DFT results

bixbyite yttrium oxide by DFT-r2SCAN -> atomic volume 15 Å³/atom [measured: volume = 15.07 Å³/atom (298 K, diffraction)]
cristobalite-like boron phosphate by PBE+D3 -> atomic volume 11 Å³/atom [measured: volume = 10.38 Å³/atom (diffraction)]